Simulation summary

1. TaNb$_2$Sb$_3$ in Imm2, at 3 GPa: HSE06 hybrid DFT computed band-gap energy 0.00 eV
2. Na4SeS3 in P3m1: HSE06 hybrid DFT computed band-gap energy 2.06 eV
3. AuGaSe$_2$ in P4$_2$/m: HSE06 hybrid DFT computed band-gap energy 3.13 eV
4. YZnAsO in P4/nmm: DD-PBE0 computed band-gap energy 1.78 eV; vs expt.: band gap = 1.9 eV (optical)